First-principles data

When AgCu2GaTe4 (I-42m, tetragonal) (-1% equibiaxial strain in (001)) is calculated with MACE-MPA-0 (machine-learned potential), the atomic volume is 28.5 Å^3/atom.
We ran rVV10 on In2Te2ClBr (Cm, monoclinic) and found that its electron effective mass is 0.28 m₀.
We ran PBEsol+D3(BJ) on LaPdSb2 (P4/nmm, tetragonal) and found that its atomic volume is 23.6 Å^3/atom.
When Ir2Sn (Pnma, orthorhombic) is calculated with PBEsol, the electronic density of states near the Fermi level (within about 0.4 eV) is 0.552 states/eV per atom, the Hill-averaged shear modulus G_H is 85.26 GPa, the Young's modulus E in the Hill approximation is 228.9 GPa, the Hill-averaged Poisson ratio is 0.342, the longitudinal acoustic velocity (polycrystalline average) is 4.500 km/s and the transverse wave speed c_T in a polycrystalline solid is 2.203 km/s.
We ran BEEF-vdW on C2I4O2Pt2 (C2/c) (-2.25% biaxial strain in the (001) plane) and found that its calculated band gap E_g is 1.57 eV.
We ran r2SCAN on CsIBr6 (P-1) and found that its atomic volume is 40.2 Å^3/atom.
We ran LDA on Ge2BiSbSe6 (Cm, monoclinic) and found that its electronic density of states near the Fermi level (within about 0.2 eV) is 0.325 states/eV per atom.
When Ba3SnS4 (Pmm2, orthorhombic) is calculated with PBEsol, the atomic volume is 30.1 Å^3/atom.
When Hf3Pt2NiSi3 (Imm2, orthorhombic) is calculated with TASK, the harmonic average of the effective mass of holes over crystal directions is 0.511 m₀.
When ordered Hf3Sn0.5Si0.5 (Pm-3, cubic) is calculated with MS-PBEl, the electronic density of states near the Fermi level (within about 0.2 eV) is 1.163 states/eV per atom.
We ran LDA on Cs2H2Te (C2/c) and found that its atomic volume is 31.6 Å^3/atom.
We ran LAK on Ni8CuAu3 (P-6m2, hexagonal) and found that its electronic density of states near the Fermi level (within about 0.4 eV) is 0.939 states/eV per atom, its DOS spin polarization near E_F is -68.94 % and its largest atomic spin magnetic moment is 0.988 Bohr magnetons.
When SrY3Mg4 (P4/mmm, tetragonal) is calculated with vdW-DF-cx, the bulk modulus B is 37 GPa.
We ran r2SCAN on NiCuGaAl (F-43m, cubic) and found that its E_form is -0.32 eV atom⁻¹.
We ran PBEsol on Sn3Be2Se4Te (R3m, rhombohedral) and found that its atomic volume is 27.1 Å^3/atom.
We ran r2SCAN+D3(BJ) on europium(III) oxyiodide (EuOI) (P4/nmm, tetragonal) and found that its atomic volume is 24.6 Å^3/atom. When it is measured, the volume is 24.41 Å³/atom (diffraction).
When W2Ni (I4/mcm, tetragonal) is calculated with PET-OMat-S (machine-learned potential), the Hill-averaged shear modulus G_H is 113.2 GPa, the Young's modulus E in the Hill approximation is 298.4 GPa, the elastic stiffness constant C11 is 401.6 GPa, the elastic stiffness constant C12 is 237.8 GPa, the elastic stiffness constant C13 is 196.0 GPa and the elastic stiffness constant C33 is 402.4 GPa.
When Mn3Al4 (I4/mmm) is calculated with PET-OMat-S (machine-learned potential), the bulk modulus B is 136 GPa.
When BaSrScSbO6 (R3, rhombohedral) is calculated with LAK, the E_form is -3.03 eV atom⁻¹.
When Cs2LiOsC6N6 (Fm-3m, cubic) is calculated with MACE-MPA-0 (machine-learned potential), the E_form is -0.31 eV atom⁻¹.
We ran r2SCAN on LaCuNb2O7Cl (P4/mmm, tetragonal) and found that its atomic volume is 14.6 Å^3/atom.
When Pb6SnO8 (Fm-3m, cubic) is calculated with PBEsol+D3(BJ), the calculated band gap E_g is 0.00 eV.
When Zn2LaAuTe4 (P2/m, monoclinic) is calculated with r2SCAN, the E_form is -0.59 eV atom⁻¹.
When GaAl5P6 (P31m, trigonal) (ε_[11-20] = +1%, uniaxial) is calculated with HSE06@PBE, the calculated band gap E_g is 2.43 eV.
When Pb2CoTeO6 (R-3, rhombohedral) ([0001] axis strained by +3.6%, remaining dimensions unchanged) is calculated with HSE06, the total magnetic moment per atom is 0.30 μB/atom.
We ran PBEsol on Ta6NbWC4N4 (Fmm2, orthorhombic) (ε_[010] = +1%, uniaxial) and found that its atomic volume is 10.9 Å^3/atom.
We ran TM on Fe5Ir (Amm2, orthorhombic) (remark: doubtful: it includes the strain energy of another functional's geometry) and found that its E_form is 0.10 eV atom⁻¹.
When Ni2Co2PtAl5 (C2/m, monoclinic) (keeping the Ir2Co2PtAl5 lattice) is calculated with r2SCAN, the electronic density of states near the Fermi level (within about 0.2 eV) is 0.353 states/eV per atom, the DOS spin polarization near E_F is -5.35 % and the largest atomic spin magnetic moment is 1.139 Bohr magnetons.
We ran LDA on palladium monotelluride (PdTe) (P63mc, hexagonal) (remark: doubtful: it includes the strain energy of another functional's geometry) and found that its ΔE relative to P63/mmc is 308.4 meV per atom.
We ran MS-B86bl on Pt4S6SeTe (P3m1, trigonal) and found that its calculated band gap E_g is 0.00 eV.
We ran PBEsol on ReSTe (F-43m) (+2% biaxial strain in the (111) plane) and found that its atomic volume is 21.6 Å^3/atom. Experiment gives unstrained ReSTe (F-43m) a volume of 21.19 Å³/atom (diffraction).
We ran PBEsol on TiAlO3 (Pnma, orthorhombic) (+4.5% equibiaxial strain in (001)) and found that its reflectance at 589 nm is 13.71 %, its index of refraction at 589 nm is 2.078, its optical constant k at λ = 589 nm is 0.400, its index of refraction at 193 nm is 2.334 and its optical constant k at λ = 193 nm is 1.377.